Computed values

Calculations on HgZn5Se3Te3 in P3m1 with SevenNet-l3i5 (machine-learned potential) yield a lowest optical phonon at the zone centre (negative if imaginary) of 20.36 cm⁻¹. With MVS, we obtain for La2STeH2 in P-3m1 (uniaxial [1-100] strain of +2%) a computed smallest direct gap of 2.243 eV. With PET-OMat-S (machine-learned potential), we obtain for Ta3Hf3GeSi2 in P-62m a shear modulus (Hill average) of 78.18 GPa, a Young's modulus (Hill average) of 202.9 GPa, an elastic constant C11 of 273.4 GPa, an elastic constant C12 of 111.5 GPa, an elastic constant C13 of 123.9 GPa and an elastic constant C33 of 241.7 GPa. Calculations on In3AuZr2 in R-3m with DFT (r2SCAN) yield a computed band gap of 0.00 eV. Calculations on PdIr6Sn4 in P3m1 with DFT-PBEsol yield a volume of 17.0 Å³/atom. With hybrid DFT (HSE06), we obtain for CaBaSeTe in P21/m (Pm ordering, 50% unlike pairs) an energy relative to the R3m order of -1.507 meV/atom. Calculations on Sc3LaO6 in Imm2 (+1% biaxial strain in (010), no Poisson relaxation) with mBJ (remark: doubtful) yield a mean electron mass of 7.27 m_e. Calculations on SnMnAgTlCl6 in R3 with DFT (r2SCAN) yield a hole mass (harmonic mean over directions) of 0.870 m_e, a largest spin moment on one atom of 4.509 μB and a median energy of the optical transitions of 6.849 eV. Calculations on Au4RuSc5 in P4/mmm with DFT (r2SCAN) yield a density of states within about 0.2 eV of the Fermi level of 0.618 states/eV per atom. With DFT-PBEsol, we obtain for CuPdNi2Al2 in Amm2 a density of states within about 0.2 eV of the Fermi level of 0.461 states/eV per atom. Calculations on Al6NbZr in Amm2 with PET-MAD-S 1.6 (machine-learned potential) yield a volume of 16.4 Å³/atom. With N12, we obtain for SnCd3Se3Te in Amm2 an energy of formation of -0.33 eV/atom. With DFT-PBEsol, we obtain for W5V4Ta in P4/mmm a bulk modulus of 263 GPa. Calculations on NbAlPb2O6 in Fm-3m (uniaxial [110] strain of -1.2%) with DFT (r2SCAN) yield a computed smallest direct gap of 3.139 eV. Calculations on In4C2SSe in I-4 with DFT-PBEsol yield a lowest optical phonon at the zone centre (negative if imaginary) of 65.50 cm⁻¹. Calculations on CuCoP in F-43m with optPBE-vdW (remark: without LO-TO splitting) yield a top optical phonon of 332 cm-1. With DFT (r2SCAN), we obtain for TaCsN2O8 in C2/m an onset of strong absorption (10 per μm) of 3.745 eV, a reflectance at 589 nm of 11.68 %, a refractive index at 589 nm of 2.039, an extinction coefficient at 589 nm of 0.001, a refractive index at 193 nm of 1.770 and an extinction coefficient at 193 nm of 0.508. With HSE06+BSE, we obtain for LaAsO4 in I41/amd (-2% (001) biaxial strain) (remark: doubtful) a binding energy of the lowest direct exciton of 0.854 eV and a refractive index at 589 nm with excitons of 1.908. With DD-RSH-CAM, we obtain for InSnCrCl6 in P3 a net moment of 0.33 μB/atom. With DFT (r2SCAN), we obtain for Be2SSe in I-42d (-2% biaxial strain in the (100) plane) a computed smallest direct gap of 3.070 eV. With WC, we obtain for Cu3FeC6N6 in P-31m (lattice fixed to that of FeAg3C6N6) a net moment of 0.06 μB/atom. With DFT (r2SCAN), we obtain for Ta2HfGe2 in P4/mbm (uniaxial [110] strain of +1%) a mean transverse strain of -0.274 %. Calculations on C18H8S4 in P21/c with r2SCAN+D3(BJ) yield an energy of formation of 0.02 eV/atom. Calculations on InZnAu6Sc8 in C2/m with DFT (r2SCAN) yield a volume of 19.7 Å³/atom. With r2SCAN+SOC, we obtain for SrScO3 in Pm-3m a density of states within about 0.2 eV of the Fermi level of 0.938 states/eV per atom. Calculations on YOI in P4/nmm with r2SCAN+D3(BJ) yield a computed smallest direct gap of 4.233 eV. Calculations on Cr7Ge in I4/mmm with SOGGA11 yield a net moment of 0.00 μB/atom. With PET-OMAD-S+D3(BJ) (machine-learned potential), we obtain for C4H6O2 in Fdd2 a volume of 8.7 Å³/atom. With hybrid DFT (HSE06), we obtain for Zn4Pt5Mn in P4/mmm a volume of 14.5 Å³/atom. In experiments on unstrained PbO (P4/nmm), the volume is 19.88 Å³/atom (300 K, diffraction). Calculations on litharge (PbO) (uniaxial [110] strain of -1%) with DFT (LDA) yield a volume of 18.7 Å³/atom. Calculations on La2Sb2O4I3Br in I4mm with MACE-MPA-0+D3(BJ) (machine-learned potential) yield an energy of formation of -2.14 eV/atom. With mBEEF, we obtain for SrHg4As2 in R-3m a volume of 25.3 Å³/atom.